DFT results

Formula & Symmetry & System & Functional & Remark & Result & lab value \\
\hline
LaTiC & Pmmn & on the lattice of LaScC & GGA-PBEsol & - & phonon-limited resistivity at 300 K 71.0 μΩ cm & - \\
Pb3Sn3Se4S2 & P1 & - & PBE0 & - & theoretical band gap 1.22 eV & - \\
Cd5Ag & P4/mmm, no. 123 & - & GGA-PBEsol & - & lowest optical phonon at the zone centre (negative if imaginary) 25.35 cm⁻¹ & - \\
Rb2ZnO2 & I4/mmm, no. 139 & - & PBEsol+D3(BJ) & - & formation energy -1.46 eV per atom & - \\
MoZr2C3 & P3m1, no. 156 & - & MS2 & doubtful: it includes the strain energy of another functional's geometry & formation energy 0.04 eV per atom & - \\
Li3MoO3F3 & R3 & at 3 GPa & GGA-PBEsol & - & volume 9.8 Å³ per atom & - \\
BeZnS2 & P-4m2, no. 115 & - & SCAN & - & theoretical band gap 3.50 eV & - \\
La3FeBi & R3m, no. 160 & +1% biaxial strain parallel to (0001) & HSE & without LO-TO splitting & highest zone-center phonon 138 cm⁻¹ & - \\
InSn & P4/mmm, no. 123 & - & GGA-PBEsol & - & density of states within about 0.2 eV of the Fermi level 0.501 states/eV per atom; mean Fermi velocity 11.54 10⁵ m/s & - \\
InGa6As7 & I-4m2 & - & r²SCAN & without LO-TO splitting & highest zone-center phonon 279 cm⁻¹ & - \\
Pb5Sb2OTe & P4/mmm, no. 123 & - & r²SCAN & - & formation energy -0.30 eV per atom & - \\
Ti5CN4 & P-6m2, no. 187 & - & r²SCAN & - & magnetic moment 0.16 μB per atom & - \\
Pt2AgGa2 & P-3m1 & - & GGA-PBEsol & - & theoretical band gap 0.00 eV & - \\
TaMo3 & Immm, no. 71 & under +4.5% shear between [010] and [001] & r²SCAN & without LO-TO splitting & highest zone-center phonon 269 cm⁻¹ & - \\
In2Ga5N6Sb & R3m & - & GGA-PBEsol & - & volume 14.5 Å³ per atom & - \\
Mg3N2 & R-3c, no. 167 & +0.5% [0001] uniaxial strain & HSE & - & theoretical band gap 2.31 eV & unstrained Mg3N2 (Ia-3): band gap 2.8 eV \\
TaNbWAg3 & Pm & - & BLYP & doubtful: it includes the strain energy of another functional's geometry & formation energy 0.49 eV per atom & - \\
MoB & I4_1/amd, no. 141 & +0.8% biaxial strain parallel to (100) & MACE-MPA-0 (machine-learned potential) & without LO-TO splitting & highest zone-center phonon 644 cm⁻¹ & - \\
Cu2MnSiSe4 & I-42m, no. 121 & - & LC-ωPBE & without LO-TO splitting & highest zone-center phonon 456 cm⁻¹ & - \\
KRuF6 & R-3, no. 148 & - & GGA-PBEsol & - & volume 20.9 Å³ per atom & - \\
Sn4S7Se & R3m & at 4.5 GPa & r²SCAN & - & theoretical band gap 1.15 eV & - \\
zinc-blende BeTe & - & under +4.5% shear between [110] and [001] & GGA-PBEsol & without LO-TO splitting & highest zone-center phonon 482 cm⁻¹ & BeTe (F-43m): highest zone-centre phonon 461 cm⁻¹ (film, Raman scattering) \\
Rb2PdClF2Br & Amm2, no. 38 & - & GGA-PBEsol & - & static dielectric constant 6.4 & - \\
CoSnSi & F-43m, no. 216 & lattice parameters set to CoAlSi values & GGA-PBEsol & - & density of states within about 0.2 eV of the Fermi level 0.340 states/eV per atom; mean Fermi velocity 7.883 10⁵ m/s; largest spin moment on one atom 0.000 μB; Drude plasma energy (mean over directions) 6.526 eV; resistivity times mean free path, ρλ (mean over directions) 9.477 10⁻¹⁶ Ω m² & - \\